Ga3Al2As5 in R3m, (11-20) surface, 6.0 Å film
functional: PBEsol
VBM depth below vacuum: 5.15 eV

ordered CsSn0.5Ge0.5Br2Cl in Pmmm, no. 47
functional: PBEsol
theoretical density: 4.122 g/cm^3
average nearest-neighbor distance: 2.957 Å
lattice parameter along the a axis: 5.458 Å
lattice constant b: 5.549 Å
lattice constant c: 11.28 Å
average distance from Br to its 2 nearest neighbors: 2.785 Å

ordered Sn0.25Si0.25Ge0.5 in R3m, no. 160, Sb_Sn defect, 1/7 substitution
functional: AM05
mean density of states in a window of roughly ±0.4 eV centred on E_F: 0.156 states/eV per atom

Mo2SSe3 in Cm, sheet, 3 layers
functional: HSE06@PBE
remark: doubtful
VBM depth below vacuum: 4.73 eV

Ba2TaSnO6 in P4/mmm, no. 123
functional: LDA
remark: doubtful: it includes the strain energy of another functional's geometry
ΔH_f: -2.91 eV atom⁻¹

orthorhombic PtSi(001) surface, 12.0-Å-thick slab
functional: optB88-vdW
WF: 4.94 eV
measured: PtSi (Pnma): work function = 4.97 eV

MnZn4Se5 in R3m, (11-20) surface, 6.1 Å film
functional: MACE-MPA-0 (machine-learned potential)
surface energy per unit area: 0.36 J/m²

Na2Zn2O3 in P21/c, no. 14, neutral V_Zn defect, 28-atom supercell
functional: PBEsol+D3(BJ)
calculated widest gap in the density of states around E_F: 1.510 eV
calculated energy gap between occupied and unoccupied states: 0.000 eV

ordered W0.5Mo0.5O2 in Cm, no. 8
functional: PBEsol+U
hole effective mass m_h* harmonically averaged over directions: 0.486 m_e

Li2AuP(0001) surface in P63/mmc, no. 194, 15.6-Å-thick slab
functional: r2SCAN+SOC
WF: 1.74 eV

Ta2O5(010) surface in Cmmm, no. 65, 19.7-Å-thick slab
functional: BLYP
VBM depth below vacuum: 5.16 eV

Ni2SiO4 spinel
functional: rigid-ion Morse (force field)
average volume per atom: 9.5 A^3/atom
measured: volume = 9.30 Å³/atom (293 K, diffraction)